Computed values

| formula | symmetry | functional | result | measured |
|---|---|---|---|---|
| 3R-tantalum disulfide | - | r2SCAN+rVV10 | wavenumber shift per unit pressure of the highest-lying mode 5.0 cm-1/GPa; Grüneisen parameter of the highest-frequency mode 0.47; minimum of −∂ln ω_i/∂ln V over modes with ω_i ≥ 50 cm-1 0.18; bulk modulus 38 GPa | - |
| Th(SO4)(OH)2 | Pnma | r²SCAN | wavenumber shift per unit pressure of the highest-lying mode -7.4 cm-1/GPa; Grüneisen parameter of the highest-frequency mode -0.10; minimum of −∂ln ω_i/∂ln V over modes with ω_i ≥ 50 cm-1 -1.8; bulk modulus 49 GPa | - |
| ScNiSi | Pnma | r²SCAN | wavenumber shift per unit pressure of the highest-lying mode 4.4 cm-1/GPa; Grüneisen parameter of the highest-frequency mode 1.57; minimum of −∂ln ω_i/∂ln V over modes with ω_i ≥ 50 cm-1 0.5; bulk modulus 141 GPa | - |
| Pt2Si2Tb | I4/mmm | r²SCAN | wavenumber shift per unit pressure of the highest-lying mode 9.1 cm-1/GPa; Grüneisen parameter of the highest-frequency mode 3.03; minimum of −∂ln ω_i/∂ln V over modes with ω_i ≥ 50 cm-1 1.29; bulk modulus 147 GPa | - |
| As4CdIn2Si | I-42m | r2SCAN+rVV10 | wavenumber shift per unit pressure of the highest-lying mode 7.9 cm-1/GPa; Grüneisen parameter of the highest-frequency mode 1.36; minimum of −∂ln ω_i/∂ln V over modes with ω_i ≥ 50 cm-1 -0.3; bulk modulus 65 GPa | - |
| Al3Co3Si | R-3m | r²SCAN | wavenumber shift per unit pressure of the highest-lying mode 4.4 cm-1/GPa; Grüneisen parameter of the highest-frequency mode 1.71; minimum of −∂ln ω_i/∂ln V over modes with ω_i ≥ 50 cm-1 -0.6; bulk modulus 172 GPa | - |
| orthorhombic calcium zirconate | Pnma | r²SCAN | wavenumber shift per unit pressure of the highest-lying mode 4.7 cm-1/GPa; Grüneisen parameter of the highest-frequency mode 1.00; minimum of −∂ln ω_i/∂ln V over modes with ω_i ≥ 50 cm-1 0.3; bulk modulus 163 GPa | bulk modulus 154 GPa (GdFeO3-type perovskite, isothermal, from high-pressure compression) |
| Au3Zr | Pmmn | r²SCAN | wavenumber shift per unit pressure of the highest-lying mode 2.7 cm-1/GPa; Grüneisen parameter of the highest-frequency mode 2.40; minimum of −∂ln ω_i/∂ln V over modes with ω_i ≥ 50 cm-1 1.9; bulk modulus 157 GPa | - |
| CrB-type tantalum monoboride | - | r²SCAN | wavenumber shift per unit pressure of the highest-lying mode 3.8 cm-1/GPa; Grüneisen parameter of the highest-frequency mode 1.92; minimum of −∂ln ω_i/∂ln V over modes with ω_i ≥ 50 cm-1 1.43; bulk modulus 300 GPa | bulk modulus 302 GPa (compression measurement) |
| La2MoO6 | I-42m | r²SCAN | wavenumber shift per unit pressure of the highest-lying mode 5.5 cm-1/GPa; Grüneisen parameter of the highest-frequency mode 0.61; minimum of −∂ln ω_i/∂ln V over modes with ω_i ≥ 50 cm-1 -2.6; bulk modulus 107 GPa | - |
| CuNbO3 | C2/m | r²SCAN | wavenumber shift per unit pressure of the highest-lying mode -1.9 cm-1/GPa; Grüneisen parameter of the highest-frequency mode -0.08; bulk modulus 38 GPa | - |
| Bi2Cs3 | C2/c | r2SCAN+rVV10 | wavenumber shift per unit pressure of the highest-lying mode 6.1 cm-1/GPa; Grüneisen parameter of the highest-frequency mode 0.60; minimum of −∂ln ω_i/∂ln V over modes with ω_i ≥ 50 cm-1 0.6; bulk modulus 12 GPa | - |
| NiPZr2 | P2_1/m | r²SCAN | wavenumber shift per unit pressure of the highest-lying mode 3.6 cm-1/GPa; Grüneisen parameter of the highest-frequency mode 1.68; minimum of −∂ln ω_i/∂ln V over modes with ω_i ≥ 50 cm-1 1.0; bulk modulus 162 GPa | - |
| SrGa4O7 | C2/c | r²SCAN | wavenumber shift per unit pressure of the highest-lying mode 6.2 cm-1/GPa; Grüneisen parameter of the highest-frequency mode 0.76; minimum of −∂ln ω_i/∂ln V over modes with ω_i ≥ 50 cm-1 -3.6; bulk modulus 101 GPa | - |
| MnPd4 | I4/m | r²SCAN | wavenumber shift per unit pressure of the highest-lying mode 3.0 cm-1/GPa; Grüneisen parameter of the highest-frequency mode 2.52; minimum of −∂ln ω_i/∂ln V over modes with ω_i ≥ 50 cm-1 2.2; bulk modulus 165 GPa | - |
| orthorhombic potassium cadmium fluoride | Pnma | r²SCAN | wavenumber shift per unit pressure of the highest-lying mode 8.6 cm-1/GPa; Grüneisen parameter of the highest-frequency mode 1.07; minimum of −∂ln ω_i/∂ln V over modes with ω_i ≥ 50 cm-1 -0.9; bulk modulus 60 GPa | - |
| ordered In0.25Ga1.75O3 | P-1 | r²SCAN | wavenumber shift per unit pressure of the highest-lying mode 5.2 cm-1/GPa; Grüneisen parameter of the highest-frequency mode 1.17; minimum of −∂ln ω_i/∂ln V over modes with ω_i ≥ 50 cm-1 -0.95; bulk modulus 173 GPa | - |
| lucabindiite (As4ClKO6) | - | r2SCAN+rVV10 | wavenumber shift per unit pressure of the highest-lying mode 9.2 cm-1/GPa; Grüneisen parameter of the highest-frequency mode 0.41; minimum of −∂ln ω_i/∂ln V over modes with ω_i ≥ 50 cm-1 -2.1; bulk modulus 36 GPa | - |
| Bi2MgO4 | C2/m | r²SCAN | wavenumber shift per unit pressure of the highest-lying mode -1.2 cm-1/GPa; Grüneisen parameter of the highest-frequency mode -0.13; minimum of −∂ln ω_i/∂ln V over modes with ω_i ≥ 50 cm-1 -0.13; bulk modulus 57 GPa | - |
| CaZn2 | P63/mmc | r²SCAN | wavenumber shift per unit pressure of the highest-lying mode 5.1 cm-1/GPa; Grüneisen parameter of the highest-frequency mode 1.31; minimum of −∂ln ω_i/∂ln V over modes with ω_i ≥ 50 cm-1 1.27; bulk modulus 54 GPa | - |
| Er4YAl15 | R-3m | r²SCAN | wavenumber shift per unit pressure of the highest-lying mode 5.2 cm-1/GPa; Grüneisen parameter of the highest-frequency mode 1.39; minimum of −∂ln ω_i/∂ln V over modes with ω_i ≥ 50 cm-1 1.1; bulk modulus 82 GPa | - |
| In2Mg6N | Fm-3m | r²SCAN | wavenumber shift per unit pressure of the highest-lying mode 9.9 cm-1/GPa; Grüneisen parameter of the highest-frequency mode 1.23; minimum of −∂ln ω_i/∂ln V over modes with ω_i ≥ 50 cm-1 1.2; bulk modulus 55 GPa | - |
| C15 Rh2Sr | - | r²SCAN | wavenumber shift per unit pressure of the highest-lying mode 5.5 cm-1/GPa; Grüneisen parameter of the highest-frequency mode 3.01; minimum of −∂ln ω_i/∂ln V over modes with ω_i ≥ 50 cm-1 -0.2; bulk modulus 118 GPa | - |
| ordered W0.5Mo0.5Se0.5S1.5 | P3m1 | r2SCAN+rVV10 | wavenumber shift per unit pressure of the highest-lying mode 2.6 cm-1/GPa; Grüneisen parameter of the highest-frequency mode 0.23; minimum of −∂ln ω_i/∂ln V over modes with ω_i ≥ 50 cm-1 0.17; bulk modulus 41 GPa | - |
| Ca2MgPt2 | Immm | r²SCAN | wavenumber shift per unit pressure of the highest-lying mode 7.4 cm-1/GPa; Grüneisen parameter of the highest-frequency mode 1.78; minimum of −∂ln ω_i/∂ln V over modes with ω_i ≥ 50 cm-1 1.12; bulk modulus 73 GPa | - |
| Bi2O2(SO4) | C2/c | r²SCAN | wavenumber shift per unit pressure of the highest-lying mode 6.4 cm-1/GPa; Grüneisen parameter of the highest-frequency mode 0.52; bulk modulus 91 GPa | - |
| alpha-Ti | P63/mmc | r²SCAN | wavenumber shift per unit pressure of the highest-lying mode 5.7 cm-1/GPa; Grüneisen parameter of the highest-frequency mode 4.00; minimum of −∂ln ω_i/∂ln V over modes with ω_i ≥ 50 cm-1 -0.1; bulk modulus 117 GPa | bulk modulus 108 GPa (polycrystal, 293 K) |
| NiB | Pnma | r²SCAN | wavenumber shift per unit pressure of the highest-lying mode 3.1 cm-1/GPa; Grüneisen parameter of the highest-frequency mode 1.08; minimum of −∂ln ω_i/∂ln V over modes with ω_i ≥ 50 cm-1 1.08; bulk modulus 273 GPa | - |
| Sr2Cu2O5 | Pbam | r²SCAN | wavenumber shift per unit pressure of the highest-lying mode 6.1 cm-1/GPa; Grüneisen parameter of the highest-frequency mode 1.29; minimum of −∂ln ω_i/∂ln V over modes with ω_i ≥ 50 cm-1 0.68; bulk modulus 123 GPa | - |
| Sr2GeN2 | P42/mbc | r²SCAN | wavenumber shift per unit pressure of the highest-lying mode 5.6 cm-1/GPa; Grüneisen parameter of the highest-frequency mode 0.58; minimum of −∂ln ω_i/∂ln V over modes with ω_i ≥ 50 cm-1 0.1; bulk modulus 68 GPa | - |
| B6GaO18ScSr6 | R-3 | r²SCAN | wavenumber shift per unit pressure of the highest-lying mode 5.8 cm-1/GPa; Grüneisen parameter of the highest-frequency mode 0.42; minimum of −∂ln ω_i/∂ln V over modes with ω_i ≥ 50 cm-1 -0.07; bulk modulus 95 GPa | - |
| C7Y4 | P2_1/c | r²SCAN | wavenumber shift per unit pressure of the highest-lying mode 4.9 cm-1/GPa; Grüneisen parameter of the highest-frequency mode 0.32; minimum of −∂ln ω_i/∂ln V over modes with ω_i ≥ 50 cm-1 -0.4; bulk modulus 120 GPa | - |